DFT results

MACE-MPA-0 (machine-learned potential) run on Mg4SnSiO8 (F-43m) finished: B_0 = 158 GPa
DFT-r2SCAN run on lead titanate (Pm-3m), under 20 GPa finished: mean atomic volume = 11.2 A^3/atom [expt.: PbTiO3 (P4mm) at ambient pressure: volume = 12.67 Å³/atom (158 K, diffraction)]
DFT-r2SCAN run on HfWO5 (Pm), [010], [001] shear strain component = +2.4% finished: conduction-band effective mass = 0.76 m_e
DFT (LDA) run on MoAg (P4/mmm), +1.2% (001) biaxial strain finished: mean atomic volume = 15.6 A^3/atom
TPSS run on Ni2AgCuAl2 (Amm2), +1.2% biaxial strain in the (001) plane finished: electronic density of states near the Fermi level (within about 0.2 eV) = 0.388 states/eV per atom
DFT-PBE run on Ni3Ag3Sn2 (Pm), +2.4% biaxial strain in the (001) plane finished: electronic density of states near the Fermi level (within about 0.2 eV) = 0.489 states/eV per atom, strain energy = 6.964 meV atom⁻¹, mean in-plane stress σ_∥ (positive = tensile) = 2.725 GPa
HSE06@PBE run on MgZn2S2Se (P3m1), (0001) plane strained biaxially by +3%, remaining dimensions unchanged finished: computed lowest direct bandgap = 2.412 eV
DFT-PBEsol run on HfCoSi (F-43m) (remark: doubtful: it includes the strain energy of another functional's geometry) finished: heat of formation = -0.60 eV/atom
DFT-PBEsol run on RuCoSi4 (R-3m), at 5 GPa finished: mean atomic volume = 13.3 A^3/atom
DFT-r2SCAN run on TaVO5 (Pm) (remark: doubtful) finished: conduction-band effective mass = 0.90 m_e
DFT-PBEsol run on In3Ga2AlN6 (P3m1), -1.5% [11-20] uniaxial strain finished: mean atomic volume = 13.1 A^3/atom
PBE+U run on Gd2MnGa8 (P4/mmm) finished: maximum spin magnetic moment on a single atom = 6.910 Bohr magnetons
DFT-PBE run on zinc-blende gallium antimonide (F-43m), (111) plane strained biaxially by -4.5%, remaining dimensions unchanged finished: lowest ω_opt(Γ) (< 0 if imaginary) = 232.4 cm^-1
rev-vdW-DF2 run on Zn2SnTe3 (P3m1), in the Zn2GeTe3 lattice finished: avg. NN distance r_NN = 2.682 Å, average nearest-neighbor distance at the 4-coordinate Sn site = 3.049 Å
MEAM (force field) run on MnCoNi6 (P4/mmm) finished: single-crystal elastic constant C44 = 109.8 GPa, Voigt-Reuss-Hill Poisson ratio ν_VRH = 0.308, isotropic aggregate V_P = 5.827 km s⁻¹, transverse elastic wave velocity in the polycrystal = 3.070 km s⁻¹, Debye temperature from elastic wave velocities = 457.7 K
DFT-PBEsol run on ScTaInC (P63mc), -1.6% (0001) biaxial strain finished: electronic density of states near the Fermi level (within about 0.2 eV) = 0.302 states/eV per atom, strain energy = 9.350 meV atom⁻¹, mean in-plane stress σ_∥ (positive = tensile) = -5.609 GPa
DFT-HSE06 run on SiCO4 (C2), under 7.5 GPa finished: computed E_gap = 6.82 eV
DFT-PBE run on HfRuPtSi2 (I-4m2) finished: basal-plane resistivity scaling figure of merit (ρ_0λ) = 16.44 10⁻¹⁶ Ω m², ρ × λ parallel to the c axis = 9.702 10⁻¹⁶ Ω m², Voigt-Reuss-Hill Poisson ratio ν_VRH = 0.310, isotropic aggregate V_P = 5.279 km s⁻¹, transverse elastic wave velocity in the polycrystal = 2.769 km s⁻¹, Debye temperature from elastic wave velocities = 368.8 K
DFT-PBEsol run on Heusler MnNi2Ge finished: net spin moment = 0.96 Bohr magnetons per atom
DFT-PBEsol run on silver orthoborate (R32), -2.4% [0001] uniaxial strain finished: mean atomic volume = 12.7 A^3/atom [expt.: unstrained Ag3BO3 (R32): volume = 13.59 Å³/atom (diffraction)]
DFT-PBE run on Na3BrI2 (P-3m1), +3% biaxial strain in the (0001) plane finished: lattice parameter along the a axis = 4.630 Å, unit cell dimension c = 10.73 Å, mass per unit volume = 3.358 g/cm^3, avg. NN distance r_NN = 3.195 Å, d_min(I–first shell) = 3.262 Å, maximum first-shell bond length around iodine = 3.263 Å
DFT-PBEsol run on Co2PtPd2Ni3 (Pmm2), [001], [100] shear strain component = +3% finished: electronic density of states near the Fermi level (within about 0.2 eV) = 1.438 states/eV per atom, spin polarization P close to the Fermi level = -73.69 %, maximum spin magnetic moment on a single atom = 1.871 Bohr magnetons, strain energy = 4.391 meV atom⁻¹, σ_shear = 3.844 GPa
DFT-r2SCAN run on Mg5S3SeTe (Imm2) finished: conduction-band effective mass = 0.28 m_e
DFT-PBE run on Ba2Hf2O5S (Pmmm) finished: maximum first-shell bond length around oxygen = 2.389 Å